Calculated properties

Compound; Space group; Case; lab value; Method; Remark; Result
Ba2SnTe3; C2/c; +1.5% biaxial strain in the (001) plane, other dimensions held; -; DFT-PBEsol; -; "hole eff. mass (directional harmonic avg.) 1.067 m₀; strain energy E_s 3.803 meV atom⁻¹; average in-plane stress (tensile positive) 1.060 GPa"
orthorhombic Ir2Sn; Pnma; -; -; DFT (r2SCAN); -; "density of states within about 0.4 eV of the Fermi energy 0.495 states/eV per atom; polycrystalline shear modulus in the Voigt-Reuss-Hill approximation 84.04 GPa; Hill Young's modulus E_H 225.3 GPa; ν (Hill average) 0.341; v_L (polycrystal) 4.473 km/s; S-wave velocity of the polycrystalline material 2.200 km/s"
orthorhombic Zr6FeCd5; Immm; at 2 GPa; -; hybrid DFT (HSE06); -; cell volume per atom 20 Å3/atom
tetragonal La3AgN3; P4/mmm; -; -; MACE-MPA-0 (machine-learned potential); -; E_f -1.1 eV per atom
monoclinic MgZn2; C2/c; -; MgZn2 (P63/mmc): volume 16.23 Å³/atom (diffraction); DFT-PBEsol; -; cell volume per atom 16 Å3/atom
RbAlSe2O8; P-3m1; -; -; optB88-vdW; -; calculated E_g^dir 3.090 eV
tetragonal Mg2Pt9Ru; P4/mmm; -; -; DFT-PBEsol; -; "density of states within about 0.4 eV of the Fermi energy 0.961 states/eV per atom; polycrystalline shear modulus in the Voigt-Reuss-Hill approximation 99.68 GPa; Hill Young's modulus E_H 262.3 GPa; elastic tensor component C11 338.3 GPa; elastic tensor component C12 189.6 GPa; elastic tensor component C13 186.5 GPa"
orthorhombic Nb3Mo2Ru; Cmmm; -; -; PET-OMAD-S (machine-learned potential); -; softest optical mode frequency at q = 0 (negative if unstable) 128.6 1/cm
Ti3InN; Pm-3m; -2.4% biaxial strain in the (111) plane; -; HSEsol; -; calculated band gap E_g 0.0 eV
rhombohedral KAgC2N2; R-3m; -2% uniaxial strain parallel to [1-100]; -; TASK; doubtful; hole eff. mass (directional harmonic avg.) 3.468 m₀
Li2USe3; C2/m; -; -; SevenNet-0 (machine-learned potential); -; "polycrystalline shear modulus in the Voigt-Reuss-Hill approximation 13.96 GPa; Hill Young's modulus E_H 37.16 GPa; ν (Hill average) 0.331; v_L (polycrystal) 3.046 km/s; S-wave velocity of the polycrystalline material 1.533 km/s; Debye characteristic temperature from elastic data 180.6 K"
hexagonal RuI3; P63/mcm; -; -; r²SCAN+rVV10; -; density of states within about 0.2 eV of the Fermi energy 0.967 states/eV per atom